DFT results

[HSE06@PBE] alpha-cristobalite silica, (001) face, 5.3 Å slab: electron affinity (EA) = 3.80 eV [measured: SiO2 (amorphous): electron affinity 0.9 eV (298 K)]
[WC] indium bismuthide in P4/nmm, (100) face, 14.9 Å slab (remark: doubtful: it includes the strain energy of another functional's geometry): surface energy = 0.51 J m-2
[r2SCAN meta-GGA] SnGeO4 in I-4m2, (100) face, 3.9 Å slab: avg. NN distance r_NN = 1.860 Å, slab thickness between the outermost nuclei = 2.505 Å, minimum interatomic distance = 1.774 Å
[HSE06 hybrid DFT] molybdenum trioxide-II in P21/m: calculated widest DOS gap near the Fermi level E_F = 3.281 eV, calculated energy gap between occupied and unoccupied states = 3.281 eV [measured: MoO3 (Pnma): optical gap 3.05 eV (approximate)]
[r2SCAN meta-GGA] TiAu2 in I4/mmm, Ti-site Nb, 1 in every 9 substituted: D(E) averaged from about 0.4 eV below to about 0.4 eV above E_F = 0.491 states/eV per atom, DOS spin polarization near E_F = 40.84 %, net spin magnetization integrated over the cell = 5.059 μ_B, largest atomic spin magnetic moment = 0.470 μ_B
[r2SCAN meta-GGA] TiSe2, Zr substituting for Ti in a sheet, 1 in 12: electron affinity (EA) = 5.42 eV
[SCAN] BiSb3Te6, neutral Sb vacancy (site 3 of 3) in a sheet, 20-atom host supercell (remark: doubtful): work function Φ = 5.13 eV
[DFT-LDA] ZrTiSn2S8 in P2, ultrathin sheet, 2 ML: calculated minimum vertical band gap = 0.699 eV
[DFT (PBEsol)] TaNbC2 in P4/mmm, (110) face, 8.9 Å slab: surface energy = 1.78 J m-2
[r2SCAN meta-GGA] HfSiO4 in Cmmm, (010) surface, 16.4 Å film: avg. NN distance r_NN = 1.842 Å, slab thickness between the outermost nuclei = 15.45 Å, minimum interatomic distance = 1.737 Å
[DFT (PBEsol)] alpha-gallium oxide in R-3c, Ga-site Y, 1 in every 16 substituted: substitutional energy = -3.23 eV
[MACE-MPA-0 (machine-learned potential)] wurtzite cadmium telluride in P63mc: volume per atom = 36.9 Å^3/atom [measured: CdTe (F-43m): volume 34.01 Å³/atom (diffraction)]
[optB88-vdW] CsSc3Au2Te6 in C2/m, (110) surface, 8.0 Å film: calculated energy gap = 0.75 eV
[DFT-LDA] Mg2SnSiN4 in I-4, (100) face, 9.4 Å slab: electron affinity (EA) = 5.43 eV
[r2SCAN+D3(BJ)] lanthanum hexaboride in Pm-3m: calculated energy gap = 0.00 eV
[DFT-LDA] titanium, (10-10)-cut slab, t ≈ 13 Å, outermost Ti atoms replaced with Nb: D(E) averaged from about 0.2 eV below to about 0.2 eV above E_F = 1.411 states/eV per atom
[DFT (PBE)] TiSnAs2Te2 in Imm2: D(E) averaged from about 0.2 eV below to about 0.2 eV above E_F = 0.596 states/eV per atom
[HSE06 hybrid DFT] wurtzite cadmium sulfide, (11-20) face, 8.4 Å slab: calculated minimum vertical band gap = 2.822 eV [measured: bulk CdS (P63mc): band gap 2.4 eV (295 K)]
[HSE03] CsRbFCl in P4mm, (110) face, 6.3 Å slab: calculated energy gap = 5.54 eV
[SCAN] Cr3Si-type Ta3Si (remark: doubtful): D(E) averaged from about 0.4 eV below to about 0.4 eV above E_F = 0.861 states/eV per atom
[DFT (PBEsol)] BaCa2S3 in P-3m1, (11-20) surface, 4.1 Å film: VBM depth below vacuum = 4.68 eV
[LAK] W2MoC3 in P-6m2, neutral C vacancy (next to 3 Mo and 3 W), 24-atom cell, from the pure elements (remark: doubtful: it includes the strain energy of another functional's geometry): formation energy = 2.57 eV
[WC] Cd2GeSiO6 in R3, Si-site Bi, 1 in every 4 substituted: calculated energy gap between occupied and unoccupied states = 0.000 eV
[DFT (PBEsol)] Rb2Pt3S4 in Fmmm: static ε_r = 10.5